First-principles data

Task: estimate the HISS result for Ba1 Cu2 P2 (space group P4/nmm).
Answer: mean atomic volume 18.1 Å³ per atom

Task: estimate the DFT-HSE06 result for Ni2B (space group I4/mcm) (at 8 GPa).
Answer: mean atomic volume 8.3 Å³ per atom
As measured, Ni2B (I4/mcm) at ambient pressure has a volume of 8.82 Å³/atom (diffraction).

Q: What does DFT-r2SCAN give for In2 K2 Pb1 Sn1 (space group P4mm)?
A: The mean atomic volume is 34.2 Å³ per atom.

Q: What does DFT-PBEsol give for H6 Ir1 Na1 Pb1 (space group P3m1)?
A: The mean atomic volume is 11.2 Å³ per atom.